Calculated properties

According to HSE06, chalcopyrite ZnGeSb2 has a calculated bandgap energy of 0.5 eV.
According to r²SCAN, TiSnO4 (P2/c) has a calculated bandgap energy of 3.2 eV.
At the HSE06 level, PbTi(AsO4)2 (C2/m) shows a calculated bandgap energy of 3.8 eV.
At the PBE level, mcconnellite (copper(I) chromite) shows a calculated bandgap energy of 1.3 eV. When CuCrO2 (R-3m) is measured, the band gap is 3.2 eV.
At the HSE06 level, tolbachite (copper dichloride) shows a calculated bandgap energy of 2.9 eV.
According to HSE06, BaAs3 (C2/m) has a calculated bandgap energy of 0.0 eV.
According to HSE06, orthorhombic Bi2Se3 (Pnma) has a calculated bandgap energy of 1.5 eV. As measured, Bi2Se3 (tetradymite, R-3m) has a band gap of 0.27 eV (298 K).
According to r²SCAN+rVV10, Bi2Ge7Te10 (R3m) has a calculated bandgap energy of 0.1 eV.
According to HSE06, CaCO2(SO4) (C2/c) has a calculated bandgap energy of 7.1 eV.
According to r²SCAN+rVV10, CaBiO2Br (I4mm) has a calculated bandgap energy of 2.6 eV.
According to HSE06, Cs2MoCl4 (P4/mmm) has a calculated bandgap energy of 3.1 eV.
According to HSE06, RaCd2As2 (I4/mmm) has a calculated bandgap energy of 0.6 eV.
According to HSE06, cotunnite-type plumbous bromide (Pnma) has a calculated bandgap energy of 4.0 eV. When PbBr2 (Pnma) is measured, the optical gap is 3.93 eV (8 K, two-photon excitation spectroscopy).
According to HSE06, Cs2TlBiBr6 (Fm-3m) has a calculated bandgap energy of 2.1 eV.
According to HSE06, MgAlSbSe (Pmn21) has a calculated bandgap energy of 2.0 eV.
According to HSE06, RbDySe4 (P4/nbm) (remark: 4f levels left out) has a calculated bandgap energy of 1.2 eV.